## RbIn2TiCl6 (space group R3), biaxially strained by +1.5% in the (0001) plane, cell otherwise fixed
HSE06 results
remark: doubtful: the run may have ended in a false, metastable or unconverged electronic or spin state
maximum atom-resolved spin moment: 0.928 μB

## TiCo2 (space group C2/m)
PBEsol results
remark: doubtful
maximum atom-resolved spin moment: 0.098 μB

## KGdTe2 (space group R-3m), +1.5% uniaxial strain parallel to [1-100]
TM results
maximum atom-resolved spin moment: 6.758 μB

## CaMnSb2 (space group P4/nmm), +3% biaxial strain in the (001) plane
r2SCAN results
maximum atom-resolved spin moment: 4.111 μB
total energy per atom referenced to zero strain: 15.76 meV atom⁻¹
mean in-plane stress (negative in compression): 3.046 GPa

## corundum-type V2O3
HSE06 results
maximum atom-resolved spin moment: 1.897 μB
experiment: ordered moment 1.2 μB (for V)

## BaVF6 (space group R-3m)
r2SCAN results
maximum atom-resolved spin moment: 0.960 μB

## MnTiCl6 (space group R-3), +1.12% shear strain between [11-20] and [0001]
LDA results
maximum atom-resolved spin moment: 4.219 μB
total energy per atom referenced to zero strain: 0.274 meV atom⁻¹
τ: 0.381 GPa

## Cs3TiF6 (space group I4/mmm)
SCAN results
maximum atom-resolved spin moment: 0.824 μB

## FeGaO4 (space group I41md)
OFR2 results
maximum atom-resolved spin moment: 2.112 μB

## MnSb4Se7 (space group C2/m), all spins aligned parallel
r2SCAN results
maximum atom-resolved spin moment: 4.391 μB

## RuInF6 (space group R-3m)
rev-vdW-DF2 results
remark: not the ground state
maximum atom-resolved spin moment: 1.998 μB

## Sr2IrInO6 (space group C2/m), (001) biaxial strain, ε = +1.5%
HSE06 results
maximum atom-resolved spin moment: 1.266 μB

## wolframite-type NiWO4
B1WC results
maximum atom-resolved spin moment: 1.686 μB
experiment: ordered moment 2.25 μB (for Ni, by neutron diffraction, on a single crystal)

## Co2PtNi (space group Amm2), biaxially strained by -4.5% in the (100) plane, cell otherwise fixed
PBEsol results
maximum atom-resolved spin moment: 1.759 μB
total energy per atom referenced to zero strain: 101.7 meV atom⁻¹

## Ni11SbAs2 (space group Amm2)
PBE results
maximum atom-resolved spin moment: 0.000 μB

## BeMn3Te4 (space group P-4m2), uniaxial ε_[110] = +2.25%, ε⊥ = 0
HSE06 results
maximum atom-resolved spin moment: 4.482 μB